Computed values

ordered Sc0.75In0.25N (space group C2/m), C2/m ordering, 42% unlike pairs; GGA-PBEsol; average volume per atom 11.5 Å³ per atom
TaTi2Co6 (space group C222); EAM (force field); average volume per atom 13.2 Å³ per atom
Mg2CaSn2S5 (space group I4/mmm); vdW-DF-cx; average volume per atom 21.9 Å³ per atom
Eu5Ni6Pb4Sn14 (space group F-43m); PBE+U; average volume per atom 24.8 Å³ per atom
Pb2BiTaO6 (space group P4/mmm), at 6 GPa; CHGNet 0.3.0 (machine-learned potential); average volume per atom 14.9 Å³ per atom
RhCo3 (space group P-6m2); GGA-PBE; average volume per atom 12.0 Å³ per atom
CoPd (space group R-3m), ε_[0001] = -1%, uniaxial; MEAM (force field); average volume per atom 13.2 Å³ per atom
hcp Al; PET-OMat-S (machine-learned potential); average volume per atom 16.5 Å³ per atom [expt.: Al (Fm-3m): volume 16.60 Å³/atom (diffraction)]
AlB7P8 (space group P-6m2), 1.5 GPa; GFN1-xTB (tight binding); average volume per atom 16.1 Å³ per atom
Mn3SnC (space group Pm-3m), +2% isotropic strain within the (001) plane; PET-OMat-S (machine-learned potential); average volume per atom 12.2 Å³ per atom
ordered Na0.5Li0.5Te (space group P63/mmc); GGA-PBEsol; average volume per atom 27.4 Å³ per atom
AlBN2 (space group P3m1); GGA-PBE; average volume per atom 8.4 Å³ per atom
ordered AlAs0.75Sb0.25 (space group P3m1); SevenNet-l3i5+D3(BJ) (machine-learned potential); average volume per atom 24.3 Å³ per atom
Hf2CrN3 (space group P-3m1), +1.5% isotropic strain within the (0001) plane; PBE+rVV10L; average volume per atom 10.8 Å³ per atom
ordered MoS0.25Se1.75 (space group Pm), ε_[100] = +2.4%, uniaxial; PBE+D3(BJ); average volume per atom 19.7 Å³ per atom
Se3Cl2 (space group P21/c), ε_[100] = -2.4%, uniaxial; LDA; average volume per atom 23.1 Å³ per atom